Simulation summary

Pt2Al3 [P-3m1]; DFT (r2SCAN); formation energy per atom -1.1 eV per atom; vs lab value: formation enthalpy -475 kJ/mol, or -0.9846 eV/atom (quoted from the de Boer and Pretorius compilations)
rhombohedral In3Al4P4As3 [R3m]; DFT (r2SCAN); formation energy per atom -0.5 eV per atom
InAl4Sb5 [Imm2]; r2SCAN+D3(BJ) (remark: doubtful: it includes the strain energy of another functional's geometry); formation energy per atom -0.2 eV per atom
HgSn2ZnS4 [C2/m]; DFT (r2SCAN); formation energy per atom -0.4 eV per atom
tetragonal ordered Sr0.5Ca0.5Ag [P4/mmm]; optB88-vdW; formation energy per atom -0.3 eV per atom
rhombohedral Al5N2P3 [R3m]; DFT-PBEsol; formation energy per atom -0.6 eV per atom
rhombohedral Ca2AuB [R3m]; SevenNet-l3i5 (machine-learned potential); formation energy per atom -0.2 eV per atom
orthorhombic Zn2ZrO4 [Imma]; DFT (LDA) (remark: doubtful: it includes the strain energy of another functional's geometry); formation energy per atom -2.5 eV per atom
rhombohedral ordered SnS0.5Se0.25Te0.25 [R3m]; MACE-MPA-0 (machine-learned potential); formation energy per atom -0.4 eV per atom
NaLi3Sr2S4 [Cm]; PET-OMat-S (machine-learned potential); formation energy per atom -1.6 eV per atom
tetragonal PtGaAgZn [P4mm]; DFT-PBEsol; formation energy per atom -0.1 eV per atom
tetragonal ordered ZnS0.4Se0.2Te0.4 [I-4m2]; DFT-PBEsol; formation energy per atom -0.6 eV per atom
trigonal TlSiO3 [P-31m]; DFT (r2SCAN); formation energy per atom -1.6 eV per atom
triclinic ordered HfS2Br1.5Cl0.5 [P1]; PET-MAD-S 1.6+D3(BJ) (machine-learned potential); formation energy per atom -1.6 eV per atom
rhombohedral TlSiP [R3m]; DFT-PBEsol; formation energy per atom 0.2 eV per atom
MgHgZn2Te4 [P-4m2]; DFT (LDA) (remark: doubtful: it includes the strain energy of another functional's geometry); formation energy per atom -0.4 eV per atom
LaY3TeSe3At4 [Cm]; HSE06+D3(BJ); formation energy per atom -1.9 eV per atom
TiVSi2 [P2/m]; TM; formation energy per atom -0.6 eV per atom
monoclinic ordered CaI1.25Cl0.75 [Cm]; PET-MAD-S 1.6+D3(BJ) (machine-learned potential); formation energy per atom -2.4 eV per atom
orthorhombic TiTaNi [Fmmm]; hybrid DFT (HSE06) (remark: doubtful: it includes the strain energy of another functional's geometry); formation energy per atom -0.2 eV per atom
tetragonal W3Si4 [I4/mmm]; r2SCAN+rVV10+SOC; formation energy per atom -0.3 eV per atom
tetragonal VCuAu2 [I-4m2]; MACE-MPA-0 (machine-learned potential) (remark: not the ground state); formation energy per atom 0.1 eV per atom
trigonal NaLiHgF6 [P312]; hybrid DFT (HSE06); formation energy per atom -1.7 eV per atom
Mo3Pb [Pm-3n]; PET-OMAD-S (machine-learned potential); formation energy per atom 0.4 eV per atom